Compound  Space group  Case  Functional  Remark  Calculated band gap [eV]  experiment
MgZn2O3  Pmn21  (100) surface, 9.7 Å film  DFT (LDA)  -  1.59  MgZn2O3 (alloy, P63mc): band gap = 3.99 eV (film, optical transmission)
CaRhBi(100)  Pnma  14.6 Å film  HSEsol  -  0.00  -
ZrCoC(10-10)  P-62m  20.6 Å film  hybrid DFT (HSE06)  -  0.00  -
Hf2Pt2GaBi(110)  I-42d  6.7 Å film  DFT (LDA)  -  0.00  -
Ag2In3Bi(110)  Fmm2  7.4 Å film  hybrid DFT (HSE06)  -  0.00  -
MgYPd  -  (001) surface slab, about 13 Å thick (on the ordered crystal's own axes), with Yb for the outermost Y  hybrid DFT (HSE06)  -  0.00  -
La2OSe2(100)  Cmc21  4.2 Å film  DFT (LDA)  -  2.63  -
CuSnBiTe3  P21/m  (010) surface, 8.5 Å film  r2SCAN+SOC  -  0.75  -
InBi  P-6m2  (11-20) surface, 5.1 Å film  hybrid DFT (HSE06)  -  0.00  -
V2MoPd  P4/mmm  -  HSE12s+SOC  -  0.00  -
ZnCdHg2S3Se  Pm  -  optB86b-vdW  doubtful: so small a gap may close between the k-points  0.07  -
MgScCuZn  F-43m  -  hybrid DFT (HSE06)  -  0.00  -